When Rh2In3 (space group P-3m1) (at 4 GPa) is calculated with r2SCAN (remark: without LO-TO splitting), the top zone-centre optical mode is 208 cm-1.

When SrGeS$_2$ (space group R$\bar{3}$m) is calculated with vdW-DF2 (remark: without LO-TO splitting), the top zone-centre optical mode is 240 cm-1.

When InSc$_3$O (space group Pm$\bar{3}$m) is calculated with r2SCAN (remark: without LO-TO splitting), the top zone-centre optical mode is 455 cm-1.

When Ru$_2$SrO$_6$ (space group P$\bar{3}$1m) is calculated with PBEsol (remark: without LO-TO splitting), the top zone-centre optical mode is 652 cm-1. In the lab, it shows a highest zone-centre phonon of 632.5 cm⁻¹ (layered hexagonal, Ru honeycomb, powder, 300 K, polarized Raman).

We ran PBEsol on hcp iron (space group P6$_3$/mmc) (strained +0.75% in shear between [0001] and [1$\bar{1}$00]) (remark: without LO-TO splitting) and found that its top zone-centre optical mode is 341 cm-1.

When Cd$_6$SeS$_3$Te$_2$ (space group C2) (strained +3.6% in shear between [100] and [010]) is calculated with PET-OMAD-S+D3(BJ) (machine-learned potential) (remark: without LO-TO splitting), the top zone-centre optical mode is 284 cm-1.

When chalcopyrite LGSe is calculated with r²SCAN+D4 (remark: without LO-TO splitting), the top zone-centre optical mode is 351 cm-1.

We ran r2SCAN on ordered Mg$_{0.2}$Zn$_{0.8}$S$_{0.2}$Se$_{0.8}$ (space group R3m) (at 4.5 GPa) (remark: without LO-TO splitting) and found that its top zone-centre optical mode is 368 cm-1.

When TiAl$_2$MgO$_6$ (space group R3) is calculated with r2SCAN (remark: without LO-TO splitting), the top zone-centre optical mode is 729 cm-1.

When AlRh$_2$Si$_2$ (space group P$\bar{3}$m1) (in the unit cell of Ni$_2$AlSi$_2$) is calculated with PBEsol (remark: without LO-TO splitting), the top zone-centre optical mode is 505 cm-1.

When ScCaSeS (space group R3m) is calculated with r2SCAN (remark: without LO-TO splitting), the top zone-centre optical mode is 294 cm-1.

When C$_2$Br$_4$S$_2$ (space group P2$_1$/c) is calculated with rVV10 (remark: without LO-TO splitting), the top zone-centre optical mode is 767 cm-1.

When Sc2Hf2O5Se2 (space group I4/mmm) is calculated with r2SCAN (remark: without LO-TO splitting), the top zone-centre optical mode is 855 cm-1.

When AgTeF$_6$ (space group Fm$\bar{3}$m) is calculated with PET-MAD-S 1.6 (machine-learned potential) (remark: without LO-TO splitting), the top zone-centre optical mode is 453 cm-1.

We ran N12 on VSe$_2$ (vanadium diselenide) (space group P4$_2$/mnm) (remark: without LO-TO splitting) and found that its top zone-centre optical mode is 326 cm-1.

When Ta$_2$SiC (space group P6$_3$/mmc) is calculated with MACE-MPA-0 (machine-learned potential) (remark: without LO-TO splitting), the top zone-centre optical mode is 516 cm-1.

We ran PBEsol on ordered Ba$_{0.5}$Sr$_{1.5}$Zn (space group P4mm) (+1% [001] uniaxial strain) (remark: without LO-TO splitting) and found that its top zone-centre optical mode is 114 cm-1.

We ran MACE-MPA-0 (machine-learned potential) on NiRuSi$_2$ (space group Cm) (remark: without LO-TO splitting) and found that its top zone-centre optical mode is 327 cm-1.

We ran PBEsol on TlAgI$_2$ (space group I4/mcm) (at 2 GPa) (remark: without LO-TO splitting) and found that its top zone-centre optical mode is 147 cm-1.

We ran HISS+SOC on Rb2Li4PSb (space group Pmm2) (on the lattice of Cs2Li4PSb) (remark: without LO-TO splitting) and found that its top zone-centre optical mode is 444 cm-1.

We ran r2SCAN on ordered AlP$_{0.4}$As$_{0.6}$ (space group I$\bar{4}$m2) (at 3 GPa) (remark: without LO-TO splitting) and found that its top zone-centre optical mode is 467 cm-1.

When GaN (gallium(III) nitride) (space group P4$_2$/mnm) is calculated with PBEsol (remark: without LO-TO splitting), the top zone-centre optical mode is 728 cm-1. Measurements on GaN (F-43m) find a highest zone-centre phonon of 552 cm⁻¹.

We ran PBEsol on InMn$_2$Hf$_3$ (space group Cmmm) (remark: without LO-TO splitting) and found that its top zone-centre optical mode is 231 cm-1.

We ran PET-OMAD-S (machine-learned potential) on Sn$_2$CdSe$_2$Te (space group P3m1) (remark: without LO-TO splitting) and found that its top zone-centre optical mode is 141 cm-1.

We ran HSE06 on SnCdSeO$_6$ (space group P312) (remark: without LO-TO splitting) and found that its top zone-centre optical mode is 708 cm-1.

When CaAgAsO$_4$ (space group I$\bar{4}$) is calculated with MACE-MPA-0 (machine-learned potential) (remark: without LO-TO splitting), the top zone-centre optical mode is 782 cm-1.

We ran PET-OMat-S (machine-learned potential) on Sr2CdAu (space group Amm2) (remark: without LO-TO splitting) and found that its top zone-centre optical mode is 122 cm-1.

When ZrHfGe2O8 (space group Immm) (at 5 GPa) is calculated with PET-OMat-S (machine-learned potential) (remark: without LO-TO splitting), the top zone-centre optical mode is 792 cm-1.

We ran LDA on BiIn$_4$Sb$_3$ (space group P$\bar{4}$3m) (remark: without LO-TO splitting) and found that its top zone-centre optical mode is 173 cm-1.

When ordered SnHg$_2$Se$_{2.5}$Te$_{0.5}$ (space group P3m1) is calculated with PBEsol (remark: without LO-TO splitting), the top zone-centre optical mode is 180 cm-1.

We ran PET-MAD-S 1.6 (machine-learned potential) on NbTiCSi (space group Pmm2) (remark: without LO-TO splitting) and found that its top zone-centre optical mode is 732 cm-1.

We ran r2SCAN on ordered CsAgSe$_{0.5}$Te$_{0.5}$ (space group P4mm) (remark: without LO-TO splitting) and found that its top zone-centre optical mode is 115 cm-1.